| Formula | Symmetry | Case | Functional | Remark | Result | lab value |
|---|---|---|---|---|---|---|
| scheelite LaNbO4 | - | (001)-plane biaxial strain: +0.5% | PET-MAD-S 1.6+D3(BJ) (machine-learned potential) | - | strain energy 0.496 meV/atom; average in-plane stress (σxx + σyy)/2 (tensile > 0) 1.155 GPa | - |
| Na6ZnSn2 | C2/m | (010)-plane biaxial strain: +1.2% | PBEsol | - | maximum distance from Zn to its first-shell neighbors 2.570 Å; out-of-plane strain normal to (010) -0.437 % | - |
| NaCrO2 | C2/m | - | RPBE | doubtful | CBM effective mass 1.21 m_e | - |
| PbFe2O4 | Cc | strained +0.75% in shear between [010] and [001] | LDA | - | computed band gap Eg 1.58 eV | - |
| HfN | P6_3/mmc | - | r2SCAN | - | bulk elastic modulus 285 GPa | HfN (rock salt, Fm-3m): bulk modulus = 306 GPa |
| NiAs-type MnSe | - | under uniaxial strain of +1% in the [1-100] direction, other dimensions fixed | PET-OMat-S (machine-learned potential) | - | minimum optical phonon frequency ω_min at the Γ point (imaginary modes negative) 125.2 cm⁻¹ | - |
| K3TaBi2O9 | P4/mmm | - | PET-OMat-S (machine-learned potential) | - | minimum optical phonon frequency ω_min at the Γ point (imaginary modes negative) -214.3 cm⁻¹ | - |
| Ta2VN3 | P-6m2 | - | PBEsol | doubtful | mean density of states in a window of roughly ±0.2 eV centred on EF 0.075 states/eV per atom | - |
| Mn3Co6Ga2Sn | P-3m1 | cell parameters taken from Mn3Co6Ga2Ge | LDA | doubtful: the average over energy may be far from the value at the Fermi level itself, and can even change the other way | spin polarization near EF 50.64 % | - |
| cubic NaTaO3 | Pm-3m | +1.5% uniaxial strain along [001] | PBE | - | volume 12.8 Å³ per atom | unstrained NaTaO3 (Pm-3m): volume = 12.15 Å³/atom (diffraction) |
| CsSnBrI2 perovskite | P4/mmm | - | PBEsol | - | volume 43.7 Å³ per atom | - |
| ordered In0.5Ga0.5N | P3m1 | under 6 GPa | PBE | - | cell length a 3.345 Å; cell length c 5.492 Å; crystallographic density Dx 6.631 g/cc; average distance from each atom to its closest neighbor 1.991 Å; shortest In nearest-neighbour distance 2.098 Å; maximum distance from In to its first-shell neighbors 2.163 Å | - |
| zinc blende BP | - | (001)-plane biaxial strain: +1.5% | PBEsol | without LO-TO splitting | top zone-centre optical mode 809 cm⁻¹ | unstrained BP (zinc blende, F-43m): highest zone-centre phonon = 794 cm⁻¹ (300 K, Raman scattering) |
| SbFe3F12 | Im-3m | - | r2SCAN | - | net magnetic moment μ 0.31 μ_B/atom | - |
| W2Mo2SSe7 | P3m1 | - | GFN1-xTB (tight binding) | - | volume 19.0 Å³ per atom | - |
| In4Te2SeS | Fmm2 | (010)-plane biaxial strain: -1% | PBEsol | - | strain energy 1.570 meV/atom; average in-plane stress (σxx + σyy)/2 (tensile > 0) -0.704 GPa | - |
| Fe5B2Ge | I4/mcm | - | PBEsol | doubtful: it includes the strain energy of another functional's geometry | formation energy from the elements -0.28 eV/atom | - |
| MgZn3Se4 | Pm-3m | - | SevenNet-0 (machine-learned potential) | - | shear modulus (VRH average) 31.17 GPa; E_VRH 81.17 GPa; C11 102.9 GPa; C12 50.95 GPa; C44 35.22 GPa; Poisson's ratio (Voigt–Reuss–Hill average) 0.302 | - |
| ZrTi2SnO8 | Imm2 | - | SevenNet-0 (machine-learned potential) | - | minimum optical phonon frequency ω_min at the Γ point (imaginary modes negative) -94.63 cm⁻¹ | - |
| AlVO2Se2 | Cmmm | - | TPSS | - | net magnetic moment μ 0.23 μ_B/atom | - |
| NbNiGe2Si2 | C2 | under 20 GPa | PBEsol | - | maximum distance from Ge to its first-shell neighbors 2.649 Å; (V − V0)/V0 -10.91 % | - |
| AlBP2 | P-3m1 | - | PBE+D3(BJ) | doubtful | cell length c 13.12 Å | - |
| SrCl2 | P4_2/mnm | cell parameters taken from CaCl2 | PBE | - | average distance from each atom to its closest neighbor 2.747 Å; ⟨d⟩ from the Sr site to its 6 NNs 2.767 Å | - |
| FeCo4Ni3 | P-4m2 | - | PBEsol | - | crystallographic density Dx 9.255 g/cc; average distance from each atom to its closest neighbor 2.435 Å; cell length a 3.497 Å; cell length c 6.861 Å; ⟨d⟩ from the Fe site to its 12 NNs 2.467 Å | - |